First-principles data

According to MACE-MPA-0 (machine-learned potential), a neutral Ti-on-Ta antisite in TiTaCo2Al4 [P4mm] (32-atom cell, from the pure elements) has a formation energy E_f of -0.45 eV.
At the SevenNet-0 (machine-learned potential) level, Se substituting for Te (next to 3 Sb) in BiSb2Te3 [P-3m1] (1 in 24) (remark: doubtful: it includes the strain energy of another functional's geometry) shows a substitutional energy of -0.12 eV.
According to HSE12s, cubic Laves phase NbCo2 has an electronic DOS in a window of about ±0.4 eV centered on the Fermi energy of 0.686 states/eV per atom.
At the r2SCAN+D3(BJ) level, Sb substituting for Se (site 1 of 3) in Cs2GeSe3 [C2/m] (1 in 18) shows a total spin magnetic moment of the cell of 1 μ_B and a largest local spin magnetic moment μ_spin of 0.358 μ_B.
According to r2SCAN+D3(BJ), a 2D sheet of CdAt2 [R-3m] (3-layer) has an ionization potential of 6.01 eV.
In experiments on TaN (P63/mmc), the volume is 9.89 Å³/atom (diffraction). According to r2SCAN, TaN [P6_3/mmc] has a cell volume per atom of 10.6 Å³/atom.
At the LDA level, a 2D sheet of PoHgSe2 [C2/m] (3-layer) shows a calculated lowest direct band-gap energy E_dir of 0.570 eV.
According to PBEsol, Y3PdIn2Al3 [P-62m] has a bulk modulus of 86 GPa.